Calculated properties

1. BaSrCdLaTe4 (space group Imma, no. 74), Imma configuration, 100% heteroatomic pairs: PBEsol bulk modulus B0 41 GPa
2. ordered Zr0.5Ti0.5S2 (space group C2/m, no. 12): r2SCAN+D3(BJ) bulk modulus B0 41 GPa
3. ordered CsSrP0.5As0.5 (space group P4mm, no. 99): r2SCAN bulk modulus B0 20 GPa
4. intermetallic TaPd (space group R-3m, no. 166): PBEsol bulk modulus B0 215 GPa
5. intermetallic CsKMgPb (space group P2_1/m, no. 11): PET-OMAD-S (machine-learned potential) bulk modulus B0 10 GPa
6. titania-II: r2SCAN bulk modulus B0 231 GPa; vs lab value: bulk modulus = 206 GPa (quasi-hydrostatic compression in a laser-heated diamond anvil cell)
7. ordered SrHgIn0.5Ga2.5 (space group C2, no. 5): PET-OMat-S (machine-learned potential) bulk modulus B0 39 GPa
8. Mg2Sc6O (magnesium scandium oxide) (space group Fm-3m, no. 225): BEEF-vdW bulk modulus B0 62 GPa
9. intermetallic Hf8Ru3Au (space group P4/mmm, no. 123): HSE06 bulk modulus B0 152 GPa
10. intermetallic PdCo2Sn4 (space group R-3m, no. 166): PET-OMat-S (machine-learned potential) bulk modulus B0 102 GPa
11. Ba6SnO8 (barium tin oxide) (space group Fm-3m, no. 225): r2SCAN bulk modulus B0 79 GPa
12. PbHgSe2 (lead mercury selenide) (space group R-3m, no. 166): PET-OMAD-S (machine-learned potential) bulk modulus B0 57 GPa